[PBE] trigonal MgMn5S3Se3 in P3m1, -1.5% (10-10) biaxial strain: lattice constant c = 19.63 Å, ρ_calc = 3.643 g/cc, nearest-neighbor distance averaged over all atoms = 2.470 Å, distance from manganese to the closest atom in its first coordination shell = 2.399 Å, distance from Mn to its farthest first-shell neighbor = 2.574 Å, relative change in the (10-10) interplanar spacing = 1.731 %
[PBE] cubic calcium ruthenium oxide CaRuO3 in Pm-3m, in the CaSnO3 lattice: average DOS within approximately ±0.2 eV of the Fermi level = 0.345 states/eV per atom, degree of spin polarisation around EF = -30.30 %, maximum site-projected spin moment = 1.600 Bohr magnetons
[rev-vdW-DF2] rhombohedral AlB3Ga2N6 in R3, at 3 GPa: calculated band gap = 1.67 eV
[r2SCAN] tetragonal INaSiSr2 in P4mm, under +6.75% shear between [100] and [001]: lowest optical phonon frequency at Γ (imaginary shown as negative) = 42.89 1/cm
[PBE+rVV10L] NiAs-type MoN in P63/mmc, +1.5% (0001) biaxial strain: atomic volume = 10.2 Å³/atom; vs observed: unstrained MoN (P63mc): volume 10.01 Å³/atom (diffraction)
[mBJ] trigonal scandium yttrium nitride Sc2YN3 in P-3m1: harmonic average of the effective mass of holes over crystal directions = 0.400 m₀
[r2SCAN] monoclinic ordered Hf1.5Zr0.5N in Cc: average DOS within approximately ±0.4 eV of the Fermi level = 0.395 states/eV per atom
[PET-MAD-S 1.6+D3(BJ) (machine-learned potential)] InGa5SbAs5 in P3m1, +2% biaxial strain in the (0001) plane: elastic strain energy = 7.935 meV per atom, average in-plane normal stress (+ tensile, − compressive) = 2.542 GPa
[r2SCAN+D3(BJ)] wurtzite AlSb in P63mc: calculated band gap = 1.41 eV; vs observed: AlSb (phase not stated): band gap 1.6 eV (indirect, approximate absorption edge, optical absorption)
[MACE-MPA-0 (machine-learned potential)] FeRhPdAl in Pmmm (remark: not the ground state): lowest optical phonon frequency at Γ (imaginary shown as negative) = 75.68 1/cm
[PBE+D3(BJ)] β-Sb2Te3, at 1.5 GPa: distance from Sb to its farthest first-shell neighbor = 3.234 Å, change in cell volume = -4.028 %
[LAK] monoclinic GeMoSi5W2 in Cm, +3% (001) biaxial strain: average DOS within approximately ±0.2 eV of the Fermi level = 0.077 states/eV per atom
[PBEsol] Hg2BrI in I4mm, +1% biaxial strain in the (110) plane: calculated band gap = 1.42 eV
[PET-OMAD-S (machine-learned potential)] WC-type CTa: formation energy per atom = -0.25 eV atom⁻¹; vs observed: CTa (Fm-3m): formation enthalpy -144.1 kJ/mol (compiled thermochemical value)
[PET-MAD-S 1.6 (machine-learned potential)] trigonal ordered LiCl0.5Br0.5 in P3m1: atomic volume = 22.7 Å³/atom
[Tersoff (force field)] Ge3Si in P-6m2, -1% uniaxial strain along [0001]: elastic strain energy = 1.081 meV per atom, σ (uniaxial, tension positive) = -1.597 GPa
[PBEsol] hexagonal O2Si in P6222, at 9 GPa: calculated minimum vertical band gap = 5.840 eV; vs observed: O2Si (P42/mnm) at ambient pressure: optical gap 8.75 eV (single crystal, 290 K, optical absorption threshold)
[r2SCAN] trigonal europium aluminum silicide EuAl2Si2 in P-3m1: net magnetic moment μ = 1.38 μB per atom; vs observed: saturation moment per atom 1.4 μB (single crystal, in a saturating field, 2 K, SQUID magnetisation)
[PBE] Pb4SSe2Te in P3m1: atomic volume = 39.0 Å³/atom
[PBEsol] tetragonal lanthanum yttrium aluminum oxide LaYAl2O6 in P4/mmm, at 3 GPa: atomic volume = 10.2 Å³/atom
[r2SCAN] cubic aluminum arsenide AlAs in F-43m, in the AlP lattice: nearest-neighbor distance averaged over all atoms = 2.370 Å, ⟨d⟩ from the As site to its 4 NNs = 2.370 Å
[PET-OMat-S (machine-learned potential)] rhombohedral Al3AsSe3 in R3m: lowest optical phonon frequency at Γ (imaginary shown as negative) = 25.73 1/cm
[r2SCAN] MoVS4, sheet, -1% uniaxial strain in its plane, at right angles to a shortest lattice vector: average DOS within approximately ±0.2 eV of the Fermi level = 0.452 states/eV per atom, elastic strain energy = 1.107 meV per atom, 2D uniaxial stress σ (positive in tension) = -1.151 N/m
[HSE06@PBE] orthorhombic lead zirconium oxide PbZrO3 in Pnma: calculated minimum vertical band gap = 3.801 eV